Relaxed structures from a DFT study of Bi on Si's site in GeSi (F-43m)

They can include metastable forms and reference structures, such as a clean host or a free molecule. Learned potentials proposed many of the starting structures, and made any amorphous part.

A periodic cell (BiGe27Si26, charge -1), relaxed in r2SCAN with forces of up to 0.21 eV/Å left:
54
Lattice="-8.3202 0 8.3202 0 8.3202 8.3202 -8.3202 8.3202 0" pbc="T T T"
Ge -2.793 0.029 2.771
Ge -5.564 2.803 2.779
Ge -8.341 5.58 2.761
Ge -2.806 5.553 2.787
Ge -5.492 8.279 2.821
Ge -0.113 2.841 2.86
Si -6.961 6.991 4.138
Si -4.191 4.191 4.189
Si -9.735 9.743 4.157
Ge -2.807 2.759 5.542
Ge -0.055 5.545 5.543
Ge -11.11 5.575 5.54
Ge -5.591 5.619 5.515
Ge -8.347 8.351 5.535
Ge -8.335 2.8 5.553
Si -6.979 4.25 6.895
Si -9.706 6.954 6.934
Si -4.19 6.979 6.932
Si -12.465 9.661 6.888
Si -6.964 9.739 6.93
Si -9.782 12.506 6.933
Ge -5 3.31 7.765
Ge -0.106 8.245 8.219
Ge -11.109 2.796 8.319
Ge -8.355 5.544 8.342
Ge -2.788 5.609 8.337
Ge -11.11 8.309 8.32
Ge -5.578 8.349 8.32
Ge -8.359 11.125 8.301
Ge -5.575 13.884 8.315
Bi -15.101 9.961 9.467
Si -9.75 4.195 9.73
Si -12.489 6.931 9.713
Si -6.963 6.955 9.714
Si -9.738 9.736 9.693
Si -4.186 9.737 9.707
Si -6.965 12.5 9.704
Si -12.469 12.576 9.734
Si -9.728 15.3 9.701
Ge -5.592 5.551 11.115
Ge -8.351 8.35 11.092
Ge -11.117 11.129 11.084
Si -9.738 6.965 12.478
Si -12.492 9.746 12.475
Si -6.95 9.731 12.484
Si -15.31 12.515 12.498
Si -9.715 12.515 12.472
Si -12.507 15.278 12.465
Ge -5.581 8.305 13.862
Ge -11.13 8.356 13.86
Ge -13.896 11.119 13.855
Si -9.741 9.736 15.23
Si -12.501 12.508 15.247
Si -15.303 15.236 15.225
